DFT results

monoclinic NiTaO₄ (P2/c, monoclinic) | derived from a Pourbaix diagram (r2SCAN+U, with tabulated energies of ions and oxides) | largest thermodynamic driving force for aqueous decomposition at pH 0 over the 1.23 to 1.8 V potential window, normalized per Ni atom: 1.40 eV